Simulation summary

* NaBaH3 in R-3c: HSE06 calculated band gap 3.87 eV
* TaNCl in P21/m: r²SCAN+rVV10 density 7.42 g/cm³, cohesive energy 6.25 eV/atom, states at Fermi level 0.101 per eV per atom
* LaBeO(BO3) in P3: r2SCAN formation energy -3.07 eV/atom
* monoclinic NaSnO(PO$_{4}$) in C2/c: LDA calculated least direct gap 3.50 eV
* tetragonal Sr$_{3}$Bi$_{4}$I$_{2}$ in I4/mmm: r²SCAN+rVV10 volume 36.0 Å³/atom
* tetragonal Ti$_{2}$Mo$_{3}$H$_{2}$ in I4/mmm: r2SCAN density 7.65 g/cm³, energy above competing phases 64 meV/atom, cohesive energy 4.67 eV/atom, states at Fermi level 0.50 per eV per atom
* O3-NaScO$_{2}$ in R$\bar{3}$m: DD-r²SCANH calculated band gap 7.26 eV
* tetragonal LiLaSb$_{2}$ in P4/nmm: r2SCAN density 6.00 g/cm³, energy above competing phases -28 meV/atom, cohesive energy 3.71 eV/atom, states at Fermi level 0.18 per eV per atom
* hexagonal LaAuSn in P$\bar{6}$m2: r2SCAN volume 26.4 Å³/atom
* BiO2 in C2/c: r²SCAN+rVV10 largest Brillouin figure n⁷p²/ρv 369 10⁻⁹ m² s/kg, change of the mean refractive index with pressure 2.64 10⁻³ per GPa, largest stress-optic coefficient 22.84 per TPa, largest acousto-optic figure of merit for longitudinal sound 25.33 10⁻¹⁵ s³/kg
* beta-LiPb: PBEsol, quasi-harmonic to first order mean linear thermal expansion at 300 K by PBEsol 28.6 10⁻⁶/K, mean Grüneisen parameter at 300 K by PBEsol 1.66, thermal pressure coefficient at 300 K by PBEsol 2.99 MPa/K
* tetragonal Ta$_{10}$Rh$_{5}$H$_{4}$ in P4$_{2}$/mnm: r²SCAN+rVV10 magnetic moment 0.00 μB/atom
* hexagonal BaPd$_{2}$Cd$_{3}$ in P6/mmm, nonmagnetic calculation: r2SCAN formation energy -0.47 eV/atom
* rhombohedral NaLiNb$_{2}$N$_{4}$ in R$\bar{3}$m: r²SCAN, of the electrons alone, at long wavelengths refractive index 3.096, birefringence 1.347
* cubic KOsInH$_{6}$ in F$\bar{4}$3m: r2SCAN calculated least direct gap 2.17 eV
* rhombohedral Rb$_{2}$Sn$_{2}$O$_{3}$ in R$\bar{3}$m: HSE06 calculated band gap 1.74 eV
* RbCl3 in P4/mmm: r²SCAN+rVV10 volume 34.2 Å³/atom
* Hf2SnN3 in R-3m: r²SCAN+rVV10 formation energy -1.45 eV/atom
* KHg2ScTe4 in C2/m: r2SCAN density 5.99 g/cm³, energy above competing phases 87 meV/atom, cohesive energy 2.62 eV/atom
* KSr2Cu in P-3m1: phonons alone in PBEsol, at 300 K mean free path of electrons at 300 K 18.6 nm
* matlockite PbClF: r2SCAN magnetic moment 0.00 μB/atom
* orthorhombic BaGa$_{2}$Te$_{4}$ in Cccm: r²SCAN+rVV10 electron effective mass 0.26 m_e
* monoclinic Rb$_{4}$Hg$_{3}$Sn$_{3}$F$_{18}$ in C2/m: r²SCAN+rVV10 density 5.71 g/cm³, energy above competing phases 13 meV/atom, cohesive energy 3.78 eV/atom
* Hf3ZnN in Cmcm: r²SCAN+rVV10 volume 16.1 Å³/atom
* Na2RuONBr5 in Pnma: r²SCAN+rVV10 volume 26.0 Å³/atom
* tetragonal Y$_{3}$V$_{2}$N$_{6}$ in I4/mmm: phonons alone in r²SCAN, at 300 K mean free path of electrons at 300 K in r2SCAN 4.9 nm
* tetragonal KInTe$_{2}$ in I4/mcm: r2SCAN volume 35.2 Å³/atom [experiment: volume = 33.53 Å³/atom (diffraction)]
* orthorhombic La$_{2}$Zn$_{5}$Pb in Cmcm: r2SCAN formation energy -0.47 eV/atom
* orthorhombic SrCd$_{3}$ in Cmcm: r2SCAN width of the hyperbolic range of photon energy 0.00 eV, chroma C* 3, lightness L* 82, redness a* 2, yellowness b* -2, least plasma energy over polarisations 3.91 eV
* orthorhombic KMgHF$_{2}$ in Pmma: HSE06 calculated least direct gap 6.16 eV
* thenardite-type Cd$_{2}$SiO$_{4}$: a calculation of effective masses (r²SCAN on HSE06's structure, without spin-orbit coupling) hole mass in the lightest direction 3.13 mₑ, hole mass in the heaviest direction 4.37 mₑ, holes' distance to the next band at their edge 0.11 eV, electrons' least distance to the next band, among the states near their edge 3.61 eV, holes' least distance to the next band, among the states near their edge 0.00 eV
* CsAcSe2 in R-3m: r²SCAN+rVV10 formation energy -2.10 eV/atom